According to HSE06, Rb2MnGeS4 (space group I-42m) (on the lattice of Rb2MnSnS4) has a calculated band gap of 3.17 eV.
At the PBEsol level, rhombohedral PbZrO3 (space group R3c) (remark: doubtful) shows a mean distance to the nearest neighbour of 2.140 Å, a lattice constant a of 5.844 Å, a lattice constant c of 14.42 Å and a mean distance from the Zr site to its 6 nearest neighbours of 2.104 Å.
According to PBEsol+DMFT, Ti2SbP (space group P6_3/mmc) (in the Zr2SbP lattice) has a largest lasting moment of a d shell in the paramagnet of 0.146 μB, a largest instantaneous moment of a d shell of 1.640 μB and a mass enhancement of the quasiparticles of 1.239.
At the PBEsol level, BaSrF4 (space group P4/mmm) (superlattice with 1/1 periodicity) (remark: doubtful) shows a hole mass (harmonic mean over directions) of 2.851 m_e.
At the PBEsol level, CuPd2In (space group Fm-3m) (on the lattice of HfPd2In) (remark: without LO-TO splitting) shows a highest zone-center phonon frequency of 136 cm-1.
According to PET-OMAD-S (machine-learned potential), Ge3Sn6C (space group R3m) has a volume of 27.0 Å³/atom.
According to LDA, Ca2BN2Cl (space group R-3m) has a volume of 16.5 Å³/atom. Measurements on Ca2BN2Cl (Pnma) find a volume of 16.94 Å³/atom (diffraction).
According to SevenNet-l3i5 (machine-learned potential), LaNaOTe (space group P4/nmm) (in the LaNaOSe lattice) (remark: without LO-TO splitting) has a highest zone-center phonon frequency of 462 cm-1.
At the r²SCAN level, cubic perovskite BaFeO3 (+2.4% biaxial strain in (111), no Poisson relaxation) shows a mean distance to the nearest neighbour of 2.163 Å, a shortest distance from Fe to its first shell of neighbours of 2.001 Å and a longest distance from Fe to its first shell of neighbours of 2.001 Å.
According to OFR2, CoCu2Ni (space group C2/m) has a net magnetic moment of 0.47 μB/atom.
At the PBEsol level, Hf2Ti2GeSi (space group P4mm) shows an elastic constant C33 of 306.5 GPa, an elastic constant C44 of 91.93 GPa and a Poisson's ratio (Hill average) of 0.287.
According to optB88-vdW, Mo2SSeTe2 (space group Pm) (remark: without LO-TO splitting) has a highest zone-center phonon frequency of 392 cm-1.
According to PBEsol, La2Ni3Ge (space group P-6m2) has a density of states within about 0.2 eV of the Fermi level of 0.678 states/eV per atom, a shear modulus (Hill average) of 28.54 GPa, a Young's modulus (Hill average) of 77.96 GPa, an elastic constant C11 of 149.4 GPa, an elastic constant C12 of 103.6 GPa and an elastic constant C13 of 65.92 GPa.
According to PBEsol, rutile-type ZrO2 (space group P4_2/mnm) has a lowest optical phonon at the zone centre (negative if imaginary) of 112.1 cm⁻¹.
According to LDA, NiAu3In8 (space group Pm-3m) has a volume of 21.3 Å³/atom.
At the LDA level, Ir6Zn3ZrAl2 (space group Immm) shows a density of states within about 0.4 eV of the Fermi level of 0.245 states/eV per atom.
According to PBEsol, NiPtBr6 (space group R-3) (remark: not the ground state; without LO-TO splitting) has a highest zone-center phonon frequency of 216 cm-1.
At the r2SCAN+rVV10 level, Ga5In3P8 (space group P3m1) shows a formation energy of -0.41 eV/atom.
According to PBEsol+D3(BJ), zinc-blende MgSe (+2.25% biaxial strain in (111), no Poisson relaxation) has a calculated smallest direct gap of 2.387 eV. Experimentally, unstrained MgSe (zinc blende, F-43m) has a band gap of 4.05 eV (300 K).
At the HSE06 level, Ti2MoAu (space group Ama2) (remark: doubtful: it includes the strain energy of another functional's geometry) shows a formation energy of -0.24 eV/atom.
At the r²SCAN level, ZrCoNiZn (space group F-43m) shows a density of states within about 0.2 eV of the Fermi level of 0.814 states/eV per atom and a mean Fermi velocity of 3.129 10⁵ m/s.
According to PBEsol, La3Se2SF3 (space group R32) has a calculated band gap of 1.28 eV.
At the r²SCAN level, Na3InCl6 (space group R-3) shows a formation energy of -1.81 eV/atom.
According to HSE12s, VCuPd2 (space group I-4m2) has a calculated band gap of 0.00 eV.
According to PET-OMAD-S (machine-learned potential), Ir2Cu5 (space group C2/m) has a shear modulus (Hill average) of 62.47 GPa, a Young's modulus (Hill average) of 170.1 GPa, a Poisson's ratio (Hill average) of 0.361, a longitudinal speed of sound in a polycrystal of 4.599 km/s, a transverse speed of sound in a polycrystal of 2.143 km/s and an elastic Debye temperature of 311.7 K.
According to AM05, AgAuSn (space group I4mm) has a formation energy of -0.06 eV/atom.
According to PET-OMat-S (machine-learned potential), WPt (space group P-1) has a volume of 15.7 Å³/atom.
At the LDA level, Al2B2P3As (space group P3m1) shows a volume of 15.9 Å³/atom.
According to r²SCAN, InAlTe2 (space group Cm) has a volume of 32.8 Å³/atom.
At the HSE06 level, B3GaAs4 (space group P3m1) shows a calculated band gap of 0.46 eV.
According to HSE06, Ti3Mo5 (space group Im-3m) has a calculated band gap of 0.00 eV.
At the HISS level, delafossite PdCoO2 (space group R-3m) (at 10 gigapascals) shows a density of states within about 0.2 eV of the Fermi level of 0.064 states/eV per atom.